According to r2SCAN, Eu2O2Se (P-3m1, #164) (-2% uniaxial strain along [11-20]) has a V/N of 19 Å³ per atom.
According to PET-MAD-S 1.6 (machine-learned potential), Si3Ge2Sn (I-4m2, #119) (at 1 GPa) has a V/N of 23 Å³ per atom.
According to PET-OMat-S (machine-learned potential), Y2Se2S (P-1, #2) has a V/N of 28 Å³ per atom.
According to LDA, Co7Al (Fm-3m) (+1.5% uniaxial strain along [001]) has a V/N of 10 Å³ per atom.
At the SG4 level, NiAl2 (P-3m1, #164) shows a V/N of 14 Å³ per atom.
According to r2SCAN+rVV10, TaMoRhPt (Pmmm, #47) has a V/N of 15 Å³ per atom.
According to SevenNet-0 (machine-learned potential), BaTiAs2 (P6_3/mmc, #194) (+3.6% biaxial strain in the (0001) plane) has a V/N of 27 Å³ per atom.
According to r2SCAN+SOC, K2HgSiSe4 (I-42m, #121) has a V/N of 28 Å³ per atom.
At the r2SCAN level, WCo3Al2 (P4/mmm, #123) (-1.5% biaxial strain in the (001) plane) shows a V/N of 12 Å³ per atom.
In experiments on unstrained TaIrSi (Pnma), the volume is 14.64 Å³/atom (diffraction). According to PET-MAD-S 1.6 (machine-learned potential), TaIrSi (F-43m) (-2.25% biaxial strain in the (001) plane) has a V/N of 17 Å³ per atom.
According to r2SCAN, Mg3GeS4 (I-42m, #121) has a V/N of 24 Å³ per atom.
According to PET-OMat-S+D3(BJ) (machine-learned potential), C2Cl4S2 (P21/c) has a V/N of 22 Å³ per atom.
At the r2SCAN+SOC level, ZrPtGa (P6_3/mmc, #194) shows a V/N of 17 Å³ per atom.
Measurements on Cu2ZnSnS4 (I-4) find a volume of 20.02 Å³/atom (293 K, diffraction). According to PET-OMAD-S (machine-learned potential), Cu2ZnSnS4 (I-4, #82) has a V/N of 19 Å³ per atom.
At the r2SCAN level, AlTlBi2 (I-42d, #122) shows a V/N of 36 Å³ per atom.
At the HISS level, La6InSn3 (Pmm2) (remark: doubtful: it relaxed to a cell whose proportions differ from the given one's by over 8%) shows a V/N of 34 Å³ per atom.
According to LDA, In3SbTe2 (Immm, #71) (at 0.5 GPa) has a V/N of 28 Å³ per atom.
At the PBEsol level, Ga5B2As4Sb3 (R3m, #160) shows a V/N of 22 Å³ per atom.
At the PET-OMAD-S (machine-learned potential) level, BiInSb2Se6 (Imm2) shows a V/N of 25 Å³ per atom.
At the r2SCAN+rVV10 level, PtPdSi (P4/nmm, #129) shows a V/N of 14 Å³ per atom.
According to PBEsol, RbAuC2 (P4/mmm, #123) (-3% uniaxial strain along [001]) has a V/N of 25 Å³ per atom.
According to PET-OMat-S (machine-learned potential), Au3Ag2In (P-6m2, #187) has a V/N of 19 Å³ per atom.
At the r2SCAN+rVV10 level, VPtS3Te (P3m1, #156) shows a V/N of 21 Å³ per atom.
According to PET-OMat-S (machine-learned potential), Cd3Hg3S2Se4 (P3m1) has a V/N of 29 Å³ per atom.